Computed values

A (0 0 1) slab of C-type gallium metaphosphate was studied in r2SCAN (remark: may be polar), where its surface energy γ equals 1.31 J/m^2.
Within Boltzmann equation in r2SCAN+U, monoclinic Ni₃Mo₂O₈(TeO₃) (C2/m, No. 12) (remark: without scattering by spins) is found to have a r2SCAN+U Boltzmann-transport phonon thermal conductivity anisotropy factor (highest/lowest direction) at T = 300 K of 1.44, a κ_lat along the lowest-conductivity axis (T = 300 K, BTE, r²SCAN+U) of 3.86 W/m-K and a r2SCAN+U direction-averaged lattice thermal conductivity κL at 300 K of 4.77 W/m-K.
Within G0W0 from PBEsol, Mg2Cu3Ge (P63/mmc) (start: PBEsol) is found to have an excited-electron lifetime at 2 eV from one-shot GW on top of PBEsol of 13.8 fs, an electron λ_inel (2 eV, G₀W₀ on PBEsol) of 9.1 nm, a G0W0/PBEsol hot-hole lifetime at 2 eV of 14.1 fs, a hole IMFP at 2 eV from PBEsol-based G0W0 of 4.8 nm and an electron λ_inel (5 eV, G₀W₀ on PBEsol) of 2.4 nm.
Within PBEsol, with the gap widened to HSE06's, tetragonal barium hafnium nitride (BaHfN₂) (P4/nmm, No. 129) is found to have a high-frequency dielectric constant with the band gap corrected to the HSE06 value of 6.2 and a static permittivity εs (HSE06-corrected band gap) of 32.3.
Within r2SCAN, Fe8Ga (R-3) is found to have a magnetic moment of 2.27 μ_B/atom.
A (1 2 1̄) slab of monoclinic barium cerium indium oxide (Ba₄Ce₂In₂O₁₁) (Pm, No. 6) was studied in r2SCAN (remark: may be polar), where its surface energy γ equals 0.90 J/m^2.
Within linear response in r2SCAN, tetragonal lanthanum indium germanide (La₂InGe₂) (P4/mbm, No. 127) is found to have an electron-phonon mass enhancement parameter λ at the r2SCAN level of 0.52.
monoclinic silicon disulfide (P2₁/c, No. 14) was studied in r2SCAN+D4, where its largest principal value of the lattice thermal conductivity tensor at 300 K from r²SCAN with van der Waals interactions equals 8.0 W/m-K.
Within Boltzmann equation in PET-OMat, on a structure that the potential relaxed and DFT didn't, monoclinic sodium copper iron oxide (Na₂CuFeO₄) (P2/m, No. 10) (temperature: 300) (remark: without scattering by spins) is found to have a BTE-calculated LTC along the b axis at 300 K using a machine-learning force field (MLFF) of 10.64 W/m-K and a c-axis lattice thermal conductivity at 300 K from the Boltzmann transport equation with a machine-learned potential of 5.71 W/m-K.
A (101̄0) slab of hexagonal hafnium titanium nitride (Hf₂TiN) (P6₃/mmc, No. 194) was studied in r2SCAN, where its electron work function equals 3.83 eV.
Within r2SCAN with the gap of HSE06, with independent particles, orthorhombic Ba₃GeO₄ (Pmn2₁, No. 31) is found to have a largest principal refractive index in the long-wavelength limit of 2.09 and a WDD single-effective-oscillator energy Eo of 6.2 eV.
orthorhombic nickel sulfate (Cmcm, No. 63) was studied in r2SCAN+U+rVV10, where its E_f equals -1.51 eV/atom. In experiments on it, the formation enthalpy is -873.2 kJ/mol (orthorhombic, 298 K).
Within r2SCAN, Ti3GaC (Pm-3m) is found to have an elastic shear modulus of 106 GPa and a Young's modulus of 261 GPa.
Within r2SCAN, monoclinic lutetium oxide (C2/m, No. 12) is found to have an electronic contribution to the dielectric constant from r2SCAN of 4.15. As measured, Lu2O3 (Ia-3) has an electronic permittivity of 4.
CuInTe2 (I-42d) was studied in r2SCAN with the gap of HSE06, with independent particles, where its film extinction coefficient at 193 nm equals 2.17, its index of refraction of the film at 193 nm equals 1.89 and its thickness for OD 3 at 193 nm equals 49 nm.
B2 LiMg (Pm-3m) was studied in G0W0 from r2SCAN, where its inelastic lifetime τ of 2 eV electrons in the G0W0 approximation equals 6.2 fs, its electron inelastic mean free path λ at 2 eV in the G0W0 approximation equals 5.4 nm, its electron inelastic mean free path λ at 5 eV in the G0W0 approximation equals 1.7 nm, its G0W0 hole lifetime at 2 eV equals 3.2 fs and its hole IMFP at 2 eV (G0W0) equals 2.7 nm.
Within r2SCAN, a (3 3 2) slab of tetragonal Zr-Ga compound Zr₂Ga (I4/mcm, No. 140) is found to have an electron work function of 3.97 eV.
Within r2SCAN, Na2MgIn (F-43m) is found to have an atomic volume of 25.2 Å³ per atom.
Within Boltzmann transport at a constant relaxation time (r2SCAN's bands fitted to HSE06's, with spin-orbit coupling), orthorhombic MgAl₂GeN₄ (Pmn2₁, No. 31) (temperature: 300, bands: hse06, doping: 19) is found to have a thermopower at n = 10¹⁹ cm⁻³ and T = 300 K within the constant scattering time approximation of -153 uV/K, an electron conductivity effective mass at 300 K and a carrier concentration of 10¹⁹ cm⁻³ of 0.30 mₑ, an n-type complexity factor Nv*K* at 300 K and n = 10¹⁹ cm⁻³ of 1.0, a doping-optimized n-type power factor at 300 K for a 10 fs scattering time of 2.2 μW/(cm K²), a doping-optimised n-type power factor along the most favourable axis at 300 K for a 10 fs scattering time of 2.2 μW/(cm K²) and a best-to-worst-axis S²σ ratio at 300 K, at the electron concentration that maximises the best-axis S²σ of 1.0.
Within r2SCAN, a (101̄0) slab of hexagonal Mg-Pt-Ga compound Mg₂PtGa (P6₃/mmc, No. 194) is found to have a surface energy γ of 1.22 J/m^2.
hexagonal aluminum monoselenide (P6₃/mmc, No. 194) (temperature: 600, bands: hse06, carriers: holes, doping: 19) was studied in strained cells' stresses (r2SCAN+rVV10), where its P-wave modulus (AMSET input) equals 56 GPa.
Within r2SCAN, tetragonal Sr-Cu-Sn compound SrCu₄Sn₂ (I4/mcm, No. 140) is found to have an elastic shear modulus of 36 GPa and a Young's modulus of 95 GPa.
Within r2SCAN+rVV10, orthorhombic thorium diselenide (Pnma, No. 62) is found to have an atomic volume of 25.4 Å³ per atom. When it is measured, the volume is 25.41 Å³/atom (diffraction).
monoclinic calcium orthovanadate (C2/m, No. 12) was studied in DD-RSH-CAM, where its offset of the lowest direct gap above the band gap calculated with DD-RSH-CAM equals 0.17 eV.